First-principles data

When Ba2BiNbO6 [R-3] is calculated with the RPA on the rivals' mixture (on r2SCAN's orbitals), the RPA energy with respect to decomposition products is 21 meV atom⁻¹.
When the (001) surface of Ta3Pd7Au2 [I4/mmm] is calculated with r²SCAN, the vacuum work function is 3.9 eV.
We ran GGA-PBEsol on a neutral vacant aluminum site (VAl) in Al₅Ag₅La₂ [Pmmm, no. 47] and found that its change in net spin moment caused by a single vacancy is 0.00 μB.
We ran RPBE on the (301) face of Ni₄Co₄Fe [I4/mmm, no. 139] and found that its H adsorption energy (RPBE) is -0.41 eV, its O adsorption energy (RPBE) is -0.11 eV and its RPBE adsorption energy difference E_ads(H) − E_ads(O) is -0.30 eV.
We ran r²SCAN on CuPt₂ [Pnma, no. 62] and found that its E_form is -0.1 eV per atom.
When Hf₂SiSe₂ [R3̄m, no. 166] is calculated with r2SCAN+rVV10, the compression modulus is 49 GPa.
When MgIn2S4 [P4122] is calculated with r2SCAN+rVV10, the compression modulus is 77 GPa.
When BaTm2Se4 [Pnma] is calculated with r²SCAN, the volume is 28 Å³/atom. When it is measured, the volume is 27.75 Å³/atom (110 K, diffraction).
When the (101̄0) face of SnPb₃Zr₅ [P6₃/mcm, no. 193] is calculated with r²SCAN, the vacuum work function is 4.3 eV.
When NiW₃B₃ [Cmcm, no. 63] is calculated with RPBE, the H adsorption energy (RPBE) is -0.76 eV, the adsorption energy of OH calculated with the RPBE functional is -0.948 eV and the relative adsorption energy E_ad(H) − E_ad(OH) at the RPBE level is 0.19 eV.
We ran r2SCAN+rVV10 on Ca3Pd2 [R-3] and found that its volume is 25 Å³/atom.
We ran r2SCAN+rVV10 on the (100) face of Pb₃GeO₅ [P2₁, no. 4] and found that its surface formation energy is 0.6 J/m2.
When KGe₃As₃ [Pnma, no. 62] is calculated with r²SCAN, the calculated density is 4.25 g cm⁻³, the formation energy with respect to competing phases is 18 meV atom⁻¹ and the cohesive energy is 3.26 eV per atom.
When sulfur at an interstitial site (Sᵢ) in Zr₂MgN₃ [Pnma, no. 62] is calculated with r²SCAN (remark: with one N atom pushed out of its site), the effective volume of one added sulfur atom is 18.4 Å³.
We ran r²SCAN on the (131) surface of Hf3TiN2 [Amm2] and found that its surface formation energy is 2.4 J/m2.
We ran r²SCAN on interstitial S in V3B2 [P4/mbm] (remark: with one B atom pushed out of its site) and found that its effective volume of one added sulfur atom is 15.4 Å³.
We ran r2SCAN+rVV10 on rosiaite-type MnSb₂O₆ and found that its magnetic moment per atom is 0.0 Bohr magnetons per atom. Experimentally, MnSb2O6 (P-31m) has a saturation moment per atom of 0.5444 μB (powder, in a saturating field, 2.4 K, pulsed-field magnetisation up to 25 T).
We ran r2SCAN+rVV10 on Mo₂HfO₈ [C2/m, no. 12] and found that its frequency of the lowest-lying optic mode at the zone centre is 80 1/cm, its top of the phonon spectrum at Γ with the LO–TO correction applied is 1000 1/cm and its out-of-plane static relative permittivity ε_r is 12.13.
We ran r²SCAN on the (110) surface of MgGeAs2 [I-42d] and found that its VBM depth below vacuum is 5.4 eV.
We ran a hybrid's calculation of manganese's light (HSE06 ΔSCF on r2SCAN+U's structure, scaled to measurement) on CdZn2S3 [Cmc21] and found that its Mn²⁺ emission energy is 2.203 eV.
When the (111̄) face of V₅Se₈ [C2/m, no. 12] is calculated with RPBE, the H adsorption energy (RPBE) is 0.55 eV, the Cl adsorption energy (RPBE) is -0.28 eV and the RPBE adsorption energy difference E_ads(H) − E_ads(Cl) is 0.83 eV.
We ran r²SCAN on the (113) face of SnRhMg₃ [Cmcm, no. 63] and found that its vacuum work function is 3.9 eV.
We ran the study of a defect in HSE06 (with r2SCAN+rVV10's lattice and size correction) on a rhodium atom occupying a germanium lattice site (RhGe) in In₂GeSe₄ [C2/m, no. 12] and found that its E_C − E_D (HSE06) is 0.18 eV, its HSE06 defect acceptor level above the VBM is 0.61 eV and its deepest defect energy level above the VBM or below the CBM, whichever is closer (DFT-HSE06) is 0.18 eV.
When the (010) face of Ir₃TiMg₂ [Cmmm, no. 65] is calculated with r²SCAN, the surface formation energy is 2.2 J/m2.